Mg15HgCd8Te8Se16 in P1 / HSEsol / calculated band gap Eg 2.51 eV
InAsS4 in I-4, #82 / HSEsol / calculated band gap Eg 2.97 eV
Cd2ZnTe3 in Cc / DD-r2SCANH with spin-orbit coupling / calculated band gap Eg 1.70 eV
Bi7Ga16PS32 in I4 / r2SCANh / calculated band gap Eg 3.16 eV
Y2CSe in R-3m / HSE06 / calculated band gap Eg 0.34 eV
NaMo6Se8 in P1, #1 / r2SCANh / calculated band gap Eg 0.00 eV
La4Bi2S9 in Pnma, #62 / HSE06 / calculated band gap Eg 1.70 eV
Mg4Mo2O9 in P-3c1, #165 / r2SCAN+rVV10 / calculated band gap Eg 0.54 eV
BaPtP in P213, #198 / r2SCAN / calculated band gap Eg 0.00 eV [lab value: band gap = 0 eV (a metal, no gap)]
CaCdO2 in Pnma / r2SCAN / calculated band gap Eg 2.05 eV [lab value: Cd0.5Ca0.5O (alloy, Fm-3m): optical gap = 2.83 eV]
K2HgO2 in I4/mmm / HSE06 / calculated band gap Eg 3.39 eV
K2NiAs2 in Cmcm, #63 / HSE06 / calculated band gap Eg 1.40 eV